First-principles data

paraelectric antimony sulfide iodide by r2SCAN+rVV10 -> static permittivity 109; vs measured: SbSI (phase not stated): static permittivity = 2000 (273 K, at 100 kHz)
ilmenite-type cobalt metatitanate by r2SCAN+U, with HSE06's ε∞ -> static permittivity 20; vs measured: static permittivity = 18.96 (powder, 0 K, capacitance at 1 kHz)
orthorhombic samarium scandium oxide (SmScO3) [No. 62] by BLYP -> static permittivity 29; vs measured: static permittivity = 24 (capacitance at room temperature)
rhombohedral tetraboron carbide by HSE06 -> static permittivity 8; vs measured: static permittivity = 10 (rhombohedral)